## Ba3Sc2O7 in I4/mmm, No. 139
DFT (PBEsol) results
volume: 15.4 Å³/atom

## UNi4Al in F-43m, No. 216, +3% equibiaxial strain in (001)
HSE06 hybrid DFT results
volume: 13.4 Å³/atom

## HgZn4S2Te3 in Cm, No. 8
PET-OMAD-S (machine-learned potential) results
volume: 25.3 Å³/atom

## B3 beryllium sulfide, -1% equibiaxial strain in (001)
DFT (PBEsol) results
volume: 14.0 Å³/atom

## Ga2Al6N4Sb3As in Cm, No. 8, ε_[010] = +3%, uniaxial
DFT (PBEsol) results
volume: 18.4 Å³/atom

## TaP in I41md
MACE-MPA-0 (machine-learned potential) results
volume: 15.5 Å³/atom

## In2Ga5P5Sb2 in R3m, No. 160
PET-OMAD-S (machine-learned potential) results
volume: 23.9 Å³/atom

## CdO in Fm-3m
rev-vdW-DF2 results
volume: 13.3 Å³/atom
experiment: volume 12.94 Å³/atom (diffraction)

## Y3Fe5O12 in Ia-3d
r2SCAN meta-GGA results
volume: 11.9 Å³/atom
experiment: volume 11.79 Å³/atom (diffraction)

## BaCa2NP in P4/mmm, No. 123, under 3 GPa pressure
r2SCAN meta-GGA results
volume: 23.5 Å³/atom

## BaScAgSe3 in P21/m, No. 11
r2SCAN meta-GGA results
volume: 26.1 Å³/atom

## Zn2OCl2 in Fddd, No. 70, ε_[001] = +0.5%, uniaxial
DFT (PBEsol) results
volume: 16.6 Å³/atom